Computed values

With r2SCAN meta-GGA, we obtain for Al₃Pt₂ (P-3m1, No. 164) (+1% [11-20] uniaxial strain) a length of lattice vector a of 4.210 angstrom, a c lattice constant of 5.175 angstrom, a mass per unit volume of 9.783 g/cc, a mean nearest-neighbor separation of 2.507 angstrom, a minimum first-shell coordination distance d_min of Pt of 2.492 angstrom and a distance from Pt to its farthest first-shell neighbor of 2.990 angstrom. Experiment gives unstrained Al3Pt2 (Ni2Al3 type, P-3m1) a = 4.207, c = 5.173 Å (powder XRD with LaB6 standard). Experiment gives unstrained Al3Pt2 (phase not stated) a density of 9.862 g/cm³ (phase stable below 1794 K, X-ray). With r2SCAN+rVV10, we obtain for BaCa₂I₆ (P-31m, No. 162) (at a pressure of 1 GPa) a length of lattice vector a of 7.961 angstrom, a c lattice constant of 6.831 angstrom, a mass per unit volume of 4.335 g/cc, a mean nearest-neighbor separation of 3.156 angstrom and an avg. NN distance at the Ba site (6 neighbors) of 3.376 angstrom. Calculations on Au₈Ni (I4/mmm, No. 139) with r2SCAN meta-GGA yield a length of lattice vector a of 8.681 angstrom, a c lattice constant of 4.019 angstrom, a mass per unit volume of 17.92 g/cc, a mean nearest-neighbor separation of 2.821 angstrom, a minimum first-shell coordination distance d_min of Au of 2.797 angstrom and a distance from Au to its farthest first-shell neighbor of 2.983 angstrom. Calculations on NiPt₅Ge₃ (Amm2, No. 38) (at a pressure of 9 GPa) with r2SCAN meta-GGA yield a length of lattice vector a of 3.508 angstrom, a b-axis length of 11.37 angstrom, a c lattice constant of 6.459 angstrom, a mass per unit volume of 16.13 g/cc, a mean nearest-neighbor separation of 2.430 angstrom and a minimum first-shell coordination distance d_min of Ge of 2.355 angstrom. Calculations on Ga₄Pd₂Cu₂Y₃ (Cm, No. 8) with r2SCAN meta-GGA yield a length of lattice vector a of 15.72 angstrom, a b-axis length of 4.146 angstrom, a c lattice constant of 6.878 angstrom, a mass per unit volume of 7.259 g/cc, a mean nearest-neighbor separation of 2.658 angstrom and a β angle of the conventional unit cell of 115.3 °. With DFT (PBEsol), we obtain for Hf2VCr2N5 (R3m) (remark: doubtful) a length of lattice vector a of 3.103 angstrom, a c lattice constant of 34.67 angstrom, a mass per unit volume of 10.03 g/cc and a mean nearest-neighbor separation of 2.105 angstrom. With r2SCAN meta-GGA, we obtain for InCuPtHf (F-43m, No. 216) a length of lattice vector a of 6.469 angstrom, a mass per unit volume of 13.54 g/cc and a mean nearest-neighbor separation of 2.801 angstrom. With r2SCAN+D3(BJ), we obtain for PtHf₃S₄Te₄ (P2/m, No. 10) (+1% biaxial strain parallel to (100)) a length of lattice vector a of 6.603 angstrom, a b-axis length of 3.785 angstrom, a c lattice constant of 12.89 angstrom, a mass per unit volume of 7.063 g/cc, a mean nearest-neighbor separation of 2.626 angstrom and a minimum first-shell coordination distance d_min of Te of 2.851 angstrom. With r2SCAN meta-GGA, we obtain for Ba2MgAgAl4 (C2/m) (+0.8% uniaxial strain along [010]) a length of lattice vector a of 12.78 angstrom, a b-axis length of 4.574 angstrom, a c lattice constant of 8.039 angstrom, a mass per unit volume of 3.733 g/cc, a mean nearest-neighbor separation of 2.914 angstrom and an average lateral strain of -0.230 %. With r2SCAN meta-GGA, we obtain for Ni₄Ti₃ (R-3, No. 148) (at a pressure of 12 GPa) a length of lattice vector a of 10.94 angstrom, a c lattice constant of 4.920 angstrom, a mass per unit volume of 7.397 g/cc, a mean nearest-neighbor separation of 2.398 angstrom, a minimum first-shell coordination distance d_min of Ni of 2.389 angstrom and a distance from Ni to its farthest first-shell neighbor of 3.014 angstrom. Experimentally, Ni4Ti3 (R-3) at ambient pressure has a = 11.24, c = 5.077 Å (hexagonal cell). With r2SCAN+D3(BJ), we obtain for Ta₂HfS₂Se₄ (P3m1, No. 156) a length of lattice vector a of 3.471 angstrom, a c lattice constant of 19.63 angstrom, a mass per unit volume of 7.465 g/cc and a mean nearest-neighbor separation of 2.579 angstrom. With r2SCAN meta-GGA, we obtain for CrMn3Ni2 (Amm2) (at 12 GPa) a length of lattice vector a of 3.974 angstrom, a b-axis length of 2.386 angstrom, a c lattice constant of 12.81 angstrom, a mass per unit volume of 9.141 g/cc, a mean nearest-neighbor separation of 2.384 angstrom and a minimum first-shell coordination distance d_min of Mn of 2.382 angstrom. With r2SCAN+D3(BJ), we obtain for CuClI (P-1, No. 2) (+1.5% [100] uniaxial strain) a length of lattice vector a of 4.160 angstrom, a b-axis length of 6.430 angstrom, a c lattice constant of 6.697 angstrom, a mass per unit volume of 4.820 g/cc, a mean nearest-neighbor separation of 2.371 angstrom and a minimum first-shell coordination distance d_min of Cl of 2.281 angstrom. With DFT (PBEsol), we obtain for CuAu-ordered GaInP₂ a length of lattice vector a of 3.989 angstrom, a c lattice constant of 5.688 angstrom, a mass per unit volume of 4.522 g/cc, a mean nearest-neighbor separation of 2.417 angstrom, a minimum first-shell coordination distance d_min of Ga of 2.382 angstrom and a distance from Ga to its farthest first-shell neighbor of 2.382 angstrom. Calculations on C₁₂H₄F₄Cl₂Se₂ (P-1, No. 2) with HSE06+D3 yield a length of lattice vector a of 6.100 angstrom, a b-axis length of 7.406 angstrom, a c lattice constant of 7.998 angstrom, a mass per unit volume of 2.235 g/cc, a mean nearest-neighbor separation of 1.336 angstrom and a minimum first-shell coordination distance d_min of C of 1.082 angstrom. With r2SCAN meta-GGA, we obtain for V₁₂GeAs₃ (Fm-3, No. 202) a length of lattice vector a of 9.436 angstrom, a mass per unit volume of 7.183 g/cc and a mean nearest-neighbor separation of 2.419 angstrom.